Calculated properties

[DFT-PBEsol] wurtzite AlN (space group P63mc), neutral N interstitial, 48-atom cell: maximum host-atom displacement Δr_max = 0.801 Å
[PBE+D3(BJ)] Ga₃InTe₂S₂ (space group #156), As_Te defect (site 2 of 2), site fraction 1/8: computed energy gap between occupied and unoccupied states = 0.000 eV
[DFT-r2SCAN] Al₄GeO₈ (space group #12), (001) facet, 7.6 Å slab: specific surface energy = 1.58 J m⁻²
[PET-OMat-S+D3(BJ) (machine-learned potential)] ZrHfN₂Cl₂ (space group #12): wavenumber of the lowest-lying optical phonon at the Brillouin zone centre (negative if imaginary) = 111.7 cm^-1
[vdW-DF-cx] Al₂NiRu (space group #123), (110) facet, 6.4 Å slab (remark: doubtful: it includes the strain energy of another functional's geometry): specific surface energy = 2.44 J m⁻²
[DFT-PBE] ordered MnGa₀.₅Al₀.₅ (space group #47): computed Eg = 0.00 eV
[DFT-PBE] Zn₂HgCd₂S₅ (space group #8), Te_S defect (site 2 of 5), site fraction 1/15: lattice parameter a = 7.084 Å, unit cell dimension b = 4.091 Å, c lattice constant = 17.01 Å, average distance from the dopant site to its 4 nearest neighbors = 2.709 Å, atomic volume change ΔΩ/Ω0 = 2.384 %
[DFT (LDA)] Co₂BeSi (space group #225), (110) facet, 7.5 Å slab (remark: doubtful: it includes the strain energy of another functional's geometry): specific surface energy = 2.79 J m⁻²
[DFT-PBEsol] B2 AlNi (space group Pm-3m), Zn substituting for Al, 1 in 16: DOS within ~0.4 eV of EF = 0.455 states/eV per atom
[PET-MAD-S 1.6 (machine-learned potential)] wurtzite aluminum antimonide: cell volume per atom = 29.5 Å^3/atom [expt.: AlSb (F-43m): volume 28.86 Å³/atom (diffraction)]
[DFT-PBEsol] GaAlO3 (space group R3c), In substituting for Ga, 1 in 8: substitutional energy = 1.34 eV
[PBEsol+D3(BJ)] C14 Mg₂Sr (space group #194) (remark: doubtful: it includes the strain energy of another functional's geometry): E_form = -0.10 eV per atom [expt.: formation enthalpy -21.4 kJ/mol]